Calculated properties

When Sb substituting for Se in HfSeH2 (space group R3m) (1 in 16) is calculated with HSE (remark: doubtful), the net spin magnetization integrated over the cell is 0.250 μ_B and the maximum atom-resolved spin moment is 0.077 μ_B. When In2Ga3N3As2 (space group Cm, No. 8) is calculated with HSE (remark: doubtful: it includes the strain energy of another functional's geometry), the heat of formation is -0.10 eV per atom. We ran r²SCAN on a neutral Ge monovacancy in Sc2GeN (space group R-3m, No. 166) (supercell of 28 atoms) and found that its electronic DOS in a window of about ±0.4 eV centered on the Fermi energy is 0.378 states/eV per atom. We ran r²SCAN on Cl substituting for S (4-fold site) in Sc2MnS4 (space group C2/m, No. 12) (sublattice concentration 1/16) and found that its unit-cell edge length a is 13.49 Å, its cell length b is 3.666 Å, its cell length c is 6.417 Å, its average bond length at the dopant site (4 nearest neighbors) is 2.702 Å and its relative change in volume per atom is -0.250 %. We ran HISS on Ta substituting for Pd in TiPd2 (space group I4/mmm) (1 in 18) and found that its electronic DOS in a window of about ±0.4 eV centered on the Fermi energy is 0.465 states/eV per atom. We ran r²SCAN on Na substituting for Zr in ordered Hf0.5Zr0.5B2 (space group P6/mmm, No. 191) (sublattice concentration 1/4) and found that its electronic DOS in a window of about ±0.4 eV centered on the Fermi energy is 0.134 states/eV per atom. When La8PtAs3Te4 (space group R-3m, No. 166) is calculated with GGA-PBEsol, the electronic DOS in a window of about ±0.4 eV centered on the Fermi energy is 0.599 states/eV per atom. We ran HLE17 on MgBe2S3(010) surface (space group Cc, No. 9) (16.4-Å-thick slab) and found that its VBM depth below vacuum is 7.57 eV. We ran SCAN+rVV10 on Zn2AlTe4 (space group P-42m, No. 111) and found that its electronic DOS in a window of about ±0.4 eV centered on the Fermi energy is 0.539 states/eV per atom. When Ba3Sr4(101) surface (space group I4/mmm, No. 139) (14.2-Å-thick slab) is calculated with r²SCAN, the electronic DOS in a window of about ±0.2 eV centered on the Fermi energy is 1.467 states/eV per atom. When Ti3GaO(110) surface (space group Cmcm, No. 63) (11.8-Å-thick slab) is calculated with HSE, the theoretical VBM–CBM gap is 0.00 eV. Measurements on bulk Ti3GaO (Cmcm) find a band gap of 0 eV (metallic, no gap). We ran r²SCAN on ScHfPd6 (space group P63/mmc) and found that its unit-cell edge length a is 5.622 Å and its cell length c is 9.208 Å. We ran SOGGA on BaZrPd2Sb2 (space group P-3m1, No. 164) and found that its electronic DOS in a window of about ±0.2 eV centered on the Fermi energy is 0.499 states/eV per atom. When Te substituting for Se (site 3 of 3) in ordered NbWS2.5Se1.5 (space group P1, No. 1) (sublattice concentration 1/6) is calculated with PET-OMAD-S (machine-learned potential) (remark: doubtful: it includes the strain energy of another functional's geometry), the substitutional energy is 0.83 eV. When Y3Sc4N7 (space group I4mm, No. 107) is calculated with r²SCAN, the heat of formation is -2.03 eV per atom. When Ta2InSe2S2(100) surface (space group Imm2, No. 44) (8.5-Å-thick slab) is calculated with r²SCAN+SOC, the theoretical VBM–CBM gap is 0.00 eV.